First-principles data

SCAN+rVV10 gives Sn2GaAlBa (I-4m2, No. 119) a density of states within about 0.2 eV of the Fermi level of 0.407 states/eV per atom.
GGA-PBEsol predicts that TaNb2Mo3 (Cmmm) has a density of states within about 0.2 eV of the Fermi level of 0.583 states/eV per atom, a shear modulus (Hill average) of 88.04 GPa, a Young's modulus (Hill average) of 235.1 GPa, a Poisson's ratio (Hill average) of 0.335, a longitudinal speed of sound in a polycrystal of 5.651 km/s and a transverse speed of sound in a polycrystal of 2.815 km/s.
TASK gives PtNiH6 (R-3, No. 148) a density of states within about 0.2 eV of the Fermi level of 0.145 states/eV per atom.
r²SCAN gives TiTa2V3C3 (P3m1) a density of states within about 0.2 eV of the Fermi level of 0.537 states/eV per atom.
r2SCAN-L gives A15 SnTa3 (-1% axial strain in the [111] direction) a density of states within about 0.2 eV of the Fermi level of 1.150 states/eV per atom.
TM predicts that FeScO3 (Amm2, No. 38) (remark: not the ground state) has a density of states within about 0.2 eV of the Fermi level of 0.292 states/eV per atom, a spin polarisation near the Fermi level of -39.08 % and a largest spin moment on one atom of 3.824 μB. Experiment gives FeScO3 (R3c) an ordered moment of 3.71 μB (for Fe, 5 K, neutron powder diffraction).
vdW-DF-cx gives In3Mg (Pm-3m, No. 221) a density of states within about 0.2 eV of the Fermi level of 0.394 states/eV per atom and a mean Fermi velocity of 12.61 10⁵ m/s.
r²SCAN predicts that La2InSi (P4/mmm) has a density of states within about 0.2 eV of the Fermi level of 0.597 states/eV per atom, a mean Fermi velocity of 4.447 10⁵ m/s, a Drude plasma energy (mean over directions) of 3.858 eV, a Drude plasma energy (in the basal plane) of 3.812 eV, a Drude plasma energy (along c) of 3.949 eV and a resistivity times mean free path, ρλ (mean over directions) of 18.35 10⁻¹⁶ Ω m².
r²SCAN predicts that Rh3BaB2 (P6/mmm, No. 191) has a density of states within about 0.2 eV of the Fermi level of 0.295 states/eV per atom, a Drude plasma energy (mean over directions) of 3.679 eV, a Drude plasma energy (in the basal plane) of 3.177 eV, a Drude plasma energy (along c) of 4.518 eV, a resistivity times mean free path, ρλ (mean over directions) of 20.10 10⁻¹⁶ Ω m² and a resistivity times mean free path, ρλ (in the basal plane) of 26.47 10⁻¹⁶ Ω m².
BEEF-vdW gives Cu2OSe (Cc, No. 9) a density of states within about 0.2 eV of the Fermi level of 0.875 states/eV per atom.
r²SCAN gives La4Pd2Zn2BC (I4/mmm) (+2.4% uniaxial strain along [100]) a density of states within about 0.2 eV of the Fermi level of 0.582 states/eV per atom, an energy relative to the unstrained cell of 2.181 meV/atom and a uniaxial stress, positive in tension of 1.226 GPa.
DFT-LDA gives ordered Hf0.5Ti0.5Si (Pmn21, No. 31) a density of states within about 0.2 eV of the Fermi level of 0.286 states/eV per atom.
r²SCAN predicts that ordered Mo0.625W0.375 (P4/mmm, No. 123) (in the Ta5W3 lattice) has a density of states within about 0.2 eV of the Fermi level of 0.496 states/eV per atom.
r2SCAN+D3(BJ) gives MoTaSSe3 (P3m1, No. 156) a density of states within about 0.2 eV of the Fermi level of 0.428 states/eV per atom.
r²SCAN predicts that Zr6AuSn (Pm-3) has a density of states within about 0.2 eV of the Fermi level of 0.552 states/eV per atom.
vdW-DF3-opt2 gives GeSiC (Imm2, No. 44) (uniaxial [100] strain of +3%, laterally clamped) a density of states within about 0.2 eV of the Fermi level of 0.040 states/eV per atom, an energy relative to the unstrained cell of 9.925 meV/atom and a uniaxial stress, positive in tension of 7.413 GPa.
GGA-PBEsol gives ZnHf2N (R-3m, No. 166) a density of states within about 0.2 eV of the Fermi level of 0.429 states/eV per atom, a mean Fermi velocity of 4.185 10⁵ m/s, a shear modulus (Hill average) of 86.78 GPa, a Young's modulus (Hill average) of 218.8 GPa, an elastic constant C11 of 299.5 GPa and an elastic constant C12 of 64.57 GPa.
AM05 predicts that CoV6Se2 (P-62m, No. 189) has a density of states within about 0.2 eV of the Fermi level of 1.109 states/eV per atom.
r²SCAN gives 1T-platinum(IV) selenide (P-3m1, No. 164) a density of states within about 0.2 eV of the Fermi level of 0.133 states/eV per atom.
HSE gives Cu2Ti2C (R-3m, No. 166) a density of states within about 0.2 eV of the Fermi level of 0.418 states/eV per atom.
AM05 predicts that Bi4YLa3 (Cmmm, No. 65) ([100]–[001] shear strain: +6.75%) has a density of states within about 0.2 eV of the Fermi level of 0.149 states/eV per atom.
MS-B86bl gives Al2Ru3Ta (P4/mmm, No. 123) (in the TaRu3In2 lattice) a density of states within about 0.2 eV of the Fermi level of 0.417 states/eV per atom.
DFT-LDA gives ZnIrLa (P-6m2, No. 187) (+2.4% axial strain in the [1-100] direction) a density of states within about 0.2 eV of the Fermi level of 0.475 states/eV per atom, a mean Fermi velocity of 4.134 10⁵ m/s, an energy relative to the unstrained cell of 0.071 meV/atom and a uniaxial stress, positive in tension of -0.334 GPa.
HSE gives SnZn2Mg3 (P4/mmm, No. 123) a density of states within about 0.2 eV of the Fermi level of 0.289 states/eV per atom.
PBEsol+SOC predicts that VZr2Ti (F-43m, No. 216) (in the TiNb2V lattice) has a density of states within about 0.2 eV of the Fermi level of 1.757 states/eV per atom.
DFT-LDA gives HfTe2 (hafnium(IV) telluride) (P-3m1, No. 164) (pressure: 1 GPa) a density of states within about 0.2 eV of the Fermi level of 0.319 states/eV per atom and a mean Fermi velocity of 5.875 10⁵ m/s.
r2SCAN+rVV10 predicts that Hf2Nb5 (R-3m) has a density of states within about 0.2 eV of the Fermi level of 1.383 states/eV per atom.
GGA-PBEsol predicts that AgCa2Si (Fm-3m, No. 225) has a density of states within about 0.2 eV of the Fermi level of 0.429 states/eV per atom, a mean Fermi velocity of 5.329 10⁵ m/s, a shear modulus (Hill average) of 21.95 GPa, a Young's modulus (Hill average) of 57.50 GPa, an elastic constant C11 of 61.60 GPa and an elastic constant C12 of 44.68 GPa.
HISS predicts that moncheite (platinum ditelluride) has a density of states within about 0.2 eV of the Fermi level of 0.283 states/eV per atom and a mean Fermi velocity of 4.848 10⁵ m/s.
optPBE-vdW gives NbHf2TiC4 (Pmm2, No. 25) a density of states within about 0.2 eV of the Fermi level of 0.246 states/eV per atom.
DFT-LDA gives AgCu2Al (Ama2) a density of states within about 0.2 eV of the Fermi level of 0.307 states/eV per atom.
HSE predicts that RhIrMo2 (P4/mmm, No. 123) ((001) biaxial strain, ε = +1.6%) has a density of states within about 0.2 eV of the Fermi level of 0.395 states/eV per atom, a mean Fermi velocity of 8.628 10⁵ m/s, an energy relative to the unstrained cell of 13.85 meV/atom and a mean in-plane stress, positive in tension of 9.319 GPa.